DFT results

With DFT (PBEsol), we obtain for Pb3CdSSe3 (space group Cm) an E_form of -0.52 eV atom⁻¹.

With SOGGA11, we obtain for Ta3ZnN (space group Cmcm) (remark: doubtful: it includes the strain energy of another functional's geometry) an E_form of -0.55 eV atom⁻¹.

Calculations on Ga3PAs2 (space group Immm) with DFT (PBEsol) yield an E_form of -0.05 eV atom⁻¹.

Measurements on In2Te3 (F-43m) find a formation enthalpy of -47 kcal/mol (298 K). Calculations on In2Te3 (space group P3m1) with vdW-DF-C09 yield an E_form of -0.02 eV atom⁻¹.

Calculations on V2Hf2C3 (space group R3m) with MACE-MPA-0 (machine-learned potential) yield an E_form of -0.60 eV atom⁻¹.

With TM, we obtain for Hf2FeIr3 (space group Cmmm) (remark: doubtful: it includes the strain energy of another functional's geometry) an E_form of -0.70 eV atom⁻¹.

Calculations on Sr2RuCuZn6 (space group C2/m) with hybrid DFT (HSE06) yield an E_form of -0.16 eV atom⁻¹.

Calculations on Ba2LuInAu2Te6 (space group C2/m) with DFT (r2SCAN) (remark: doubtful: it includes the strain energy of another functional's geometry) yield an E_form of -1.09 eV atom⁻¹.

Calculations on SrCo2Ga2 (space group Fddd) with PET-OMat-S (machine-learned potential) yield an E_form of -0.22 eV atom⁻¹.

Calculations on Rb3TaTe4 (space group I-43m) with PET-OMat-S (machine-learned potential) yield an E_form of -0.79 eV atom⁻¹.

With hybrid DFT (HSE06), we obtain for MoCu2 (space group I4/mmm) (remark: doubtful: it includes the strain energy of another functional's geometry) an E_form of 0.28 eV atom⁻¹.

Calculations on VFeCoPt (space group Pmmm) with DFT (PBEsol) (remark: doubtful) yield an E_form of -0.33 eV atom⁻¹.

With DFT (PBEsol), we obtain for Y2ZnIn (space group Fm-3m) an E_form of -0.47 eV atom⁻¹.

Calculations on WRu6Ti5 (space group Cmmm) with optB86b-vdW (remark: doubtful: it includes the strain energy of another functional's geometry) yield an E_form of -0.59 eV atom⁻¹.

Calculations on Pb2CdSnTe4 (space group Cmmm) with optB88-vdW (remark: doubtful: it includes the strain energy of another functional's geometry) yield an E_form of -0.36 eV atom⁻¹.

When C4H9NO3 (P212121) is measured, the formation enthalpy is -776.3 kJ/mol. With r²SCAN+D4, we obtain for C4H9NO3 (space group P212121) an E_form of -0.56 eV atom⁻¹.

With DFT (r2SCAN), we obtain for Mn3Ag4In (space group I4/mmm) (remark: not the ground state; doubtful: it includes the strain energy of another functional's geometry) an E_form of 0.05 eV atom⁻¹.

In experiments on Ti2Ni (Fd-3m), the formation enthalpy is -75.8 kJ/mol (give or take 0.018, by solution calorimetry). Calculations on Ti2Ni (space group I4/mcm) with DFT (LDA) (remark: doubtful: it includes the strain energy of another functional's geometry) yield an E_form of -0.28 eV atom⁻¹.

With hybrid DFT (HSE06), we obtain for La4SSe5 (space group Immm) (remark: doubtful: it includes the strain energy of another functional's geometry) an E_form of -2.24 eV atom⁻¹.

Calculations on ScPd2Sb (space group Immm) with DFT (r2SCAN) yield an E_form of -0.88 eV atom⁻¹.

With DFT (PBEsol), we obtain for PuCo3C (space group Pm-3m) an E_form of -0.03 eV atom⁻¹.

Calculations on LaSc3As4Se4 (space group Pm) with PET-MAD-S 1.6 (machine-learned potential) yield an E_form of -1.44 eV atom⁻¹.

With r²SCAN+rVV10, we obtain for VPt2SSe5 (space group P3m1) (in the ferromagnetic phase) (remark: doubtful: it includes the strain energy of another functional's geometry) an E_form of -0.55 eV atom⁻¹.

Calculations on RuNiAl2 (space group P4/mmm) with DFT (PBEsol) yield an E_form of -0.69 eV atom⁻¹.

With optB88-vdW, we obtain for Mg2CuInS4 (space group I-42m) an E_form of -1.19 eV atom⁻¹.

Calculations on V2FeNi3 (space group P4/mmm) with DFT (PBEsol) yield an E_form of -0.15 eV atom⁻¹.

With MACE-MPA-0 (machine-learned potential), we obtain for TiTa3B4 (space group Pmm2) an E_form of -0.85 eV atom⁻¹.

With DFT (PBEsol), we obtain for Nb7Ge (space group I4/mmm) an E_form of -0.08 eV atom⁻¹.

With MACE-MPA-0 (machine-learned potential), we obtain for ZrSn2O6 (space group P-31m) an E_form of -2.29 eV atom⁻¹.

With SevenNet-l3i5 (machine-learned potential), we obtain for RuPd3Ge4 (space group Pm) an E_form of -0.41 eV atom⁻¹.

With vdW-DF-C09, we obtain for Hf2S2TeSe (space group Pmc21) (remark: doubtful: it includes the strain energy of another functional's geometry) an E_form of -1.45 eV atom⁻¹.

With DFT (PBEsol), we obtain for Mo4Au (space group Fmmm) an E_form of 0.11 eV atom⁻¹.